DFT results

PBE+D3 gives tetragonal BiNa(110) surface in P4/mmm (thickness t = 9.6 Å) a mean density of states in a window of roughly ±0.2 eV centred on E_F of 0.453 states/eV per atom.

HSE06@PBE gives a two-dimensional crystal of rhombohedral WSSe in R3m (1 monolayer) (remark: doubtful) an E_vac − E_VBM of 5.27 eV.

LDA predicts that monoclinic V2InMnO8 in C2/m has an average distance between Mn and its 6 nearest neighbours of 1.961 Å and an average distance between In and its 6 nearest neighbours of 2.140 Å.

Measurements on SnO2 (P42/mnm) find an electron affinity of 4.5 eV. r²SCAN predicts that rutile tin dioxide(001) surface (thickness t = 9.6 Å) has an electron affinity (EA) of 5.78 eV.

PBE+rVV10L gives the neutral V(F) defect in fluorite calcium fluoride (24-atom host supercell, F-rich regime) (remark: doubtful: it includes the strain energy of another functional's geometry) a formation energy E_f of 6.66 eV.

PET-OMat-S (machine-learned potential) predicts that monoclinic Ni3P2Cl2 in C2/m has a volume of 15.1 Å^3/atom.

LAK predicts that Ge substituting for In (site 3 of 5) in In5AlN2Sb4 in Pm (20% Ge) has a mean density of states in a window of roughly ±0.4 eV centred on E_F of 0.222 states/eV per atom.

PBE+D3(BJ) predicts that a sheet of Sn2PtS2Se4 in Cm (1 layer) has an electron affinity (EA) of 4.69 eV.

SevenNet-l3i5 (machine-learned potential) gives monoclinic ordered Sb2S1.5Te1.5 in C2/m a shear modulus (VRH average) of 9.15 GPa, an E_Hill of 22.55 GPa and a highest Γ-point phonon frequency of the simulation cell of 249.0 cm^-1.

r²SCAN gives orthorhombic AlIn2As2Sb(010) surface in Imm2 (thickness t = 4.3 Å) an average nearest-neighbor distance of 2.556 Å, a film thickness (nucleus to nucleus) of 4.439 Å and a shortest nearest-neighbor distance of 2.488 Å.

MACE-MPA-0 (machine-learned potential) gives hexagonal Pd6HfTh in P63/mmc a heat of formation of -0.87 eV per atom.

PET-OMat-S (machine-learned potential) predicts that hexagonal WTaN2(11-20) surface in P-6m2 (thickness t = 5.8 Å) has a surface energy of 1.96 J m⁻².

PBEsol gives the Ti(Zr) defect (site 1 of 3) in trigonal ordered Hf0.25Zr0.75N in P-3m1 (5.56% Ti doping) an a-axis length of 3.144 Å, a lattice constant c of 21.66 Å, a mean dopant–neighbour distance over the 6 closest atoms of 2.222 Å and a relative change in volume per atom of -0.785 %.

PBEsol predicts that Hf substituting for Ti in FeB-type TiSi in Pnma (12.5% Hf) has a mean density of states in a window of roughly ±0.4 eV centred on E_F of 0.391 states/eV per atom.

vdW-DF predicts that monoclinic CuCoTe4(001) surface in P21/c (thickness t = 6.3 Å) (remark: doubtful: it includes the strain energy of another functional's geometry) has a surface energy of 0.18 J m⁻².

PBE predicts that trigonal ordered LiCl0.5Br0.5(11-20) surface in P3m1 (thickness t = 16.0 Å) has an electron affinity (EA) of 1.87 eV.

r²SCAN predicts that wurtzite magnesium selenide(11-20) surface in P63mc (thickness t = 4.2 Å) has a surface energy of 0.45 J m⁻².

PBEsol predicts that a (100)-cut slab of GaMnNi2 (approximately 8 Å in thickness, {110}-oriented with respect to the parent tetragonal axes) has a workfunction of 4.57 eV.

PBEsol predicts that a neutral La vacancy in LaIr3Ge2 in P6/mmm (36-atom cell, from the pure elements) has a formation energy E_f of 4.67 eV.

PBEsol gives orthorhombic Li2HOI(001) surface in Pnma (thickness t = 9.7 Å) an E_vac − E_VBM of 5.79 eV.

PBE gives the Pb(In) defect (next to 1 As and 3 P) in monoclinic ordered In0.6Al0.4P0.4As0.6 in Cm (1 of 9 replaced) an a-axis length of 7.256 Å, a lattice constant b of 4.189 Å, a lattice constant c of 17.40 Å, a mean dopant–neighbour distance over the 4 closest atoms of 2.733 Å and a relative change in volume per atom of 1.756 %.

PBEsol predicts that the Al(Co) defect in tetragonal CoWSi4 in P4/mmm (1 of 4 replaced) has an energy of substitution of 3.99 eV.

PBE predicts that the neutral V(Ge) defect (site 2 of 3) in monoclinic Si2CGe in Cm (periodic cell with 36 atoms) has a mean density of states in a window of roughly ±0.4 eV centred on E_F of 0.167 states/eV per atom.

PBEsol gives monoclinic AlGaInN3(001) surface in P21 (thickness t = 9.8 Å) an electron affinity (EA) of 4.53 eV.

PBEsol predicts that the neutral V(N) defect (next to 5 Hf and 1 Zr) in tetragonal ordered Hf0.8Zr0.2N in I4/m (periodic cell with 30 atoms) has a mean density of states in a window of roughly ±0.4 eV centred on E_F of 0.317 states/eV per atom.

PET-OMAD-S (machine-learned potential) gives orthorhombic NbTa2CN2(010) surface in Amm2 (thickness t = 4.6 Å) a surface energy of 3.12 J m⁻².

AM05 predicts that the N(O) defect in rock-salt zinc oxide in Fm-3m (1 of 16 replaced) (remark: doubtful: the moment doesn't fit the electron count, so bands are partly filled on this k-mesh) has a total magnetic moment per cell of 0.796 μ_B and a largest on-site spin moment of 0.247 μ_B.

WC gives orthorhombic NbTiSi2(010) surface in Cmmm (thickness t = 6.7 Å) a mean density of states in a window of roughly ±0.2 eV centred on E_F of 0.816 states/eV per atom.

As measured, InNbO4 (P2/c) has a volume of 11.96 Å³/atom (diffraction). PBE predicts that InNbO4 in P2/c has a volume of 12.5 Å^3/atom.

As measured, CaWO4 (I41/a) has a formation enthalpy of -392.5 kcal/mol (298 K). optB86b-vdW predicts that CaWO4 in I41/a (remark: doubtful: it includes the strain energy of another functional's geometry) has a heat of formation of -2.83 eV per atom.

PBEsol gives monoclinic ordered GaAs0.5P0.5(010) surface in Cm (thickness t = 17.6 Å) an average nearest-neighbor distance of 2.364 Å, a film thickness (nucleus to nucleus) of 16.22 Å and a shortest nearest-neighbor distance of 2.296 Å.

LDA gives a two-dimensional crystal of 2H-tungsten ditelluride (1 monolayer) an electron effective mass m* of 0.32 m0.